Calculated properties

r²SCAN run on Sc2TaPt3 (space group Immm) finished: minimum optical phonon frequency ω_min at the Γ point (imaginary modes negative) = 54.60 1/cm
HISS run on GaInZrY (space group P4mm, no. 99) finished: calculated band gap = 0.00 eV
rVV10 run on BN (boron nitride) (space group Fmm2, no. 42), +3% shear, axes [100] and [010] (remark: without LO-TO splitting) finished: highest-frequency Γ mode without LO–TO splitting = 1323 1/cm; vs observed: unstrained BN (hexagonal, P63/mmc): highest zone-centre phonon = 1370 cm⁻¹ (Lorentz oscillator parameters from literature infrared data)
r²SCAN run on Al3Ga4As3Sb4 (space group R3m, no. 160), at the lattice parameters of Ga4Al3P3Sb4 finished: mean nearest-neighbour (NN) spacing = 2.498 angstrom, mean bond length between the As site and its 4 nearest neighbours = 2.484 angstrom
LDA+SOC run on VNb2Ta4 (space group Cmmm, no. 65) finished: D(E) averaged from about 0.4 eV below to about 0.4 eV above E_F = 1.067 states/eV per atom
r²SCAN run on TiAu2Sn (space group P4/mmm) finished: atomic volume = 18.2 Å³ per atom
OFR2 run on AuPtCuMn (space group Pmmm, no. 47) (remark: doubtful: it includes the strain energy of another functional's geometry) finished: formation energy = -0.23 eV atom⁻¹
LDA (VWN) run on Al3Mn5 (space group Im-3m, no. 229) finished: calculated band gap = 0.00 eV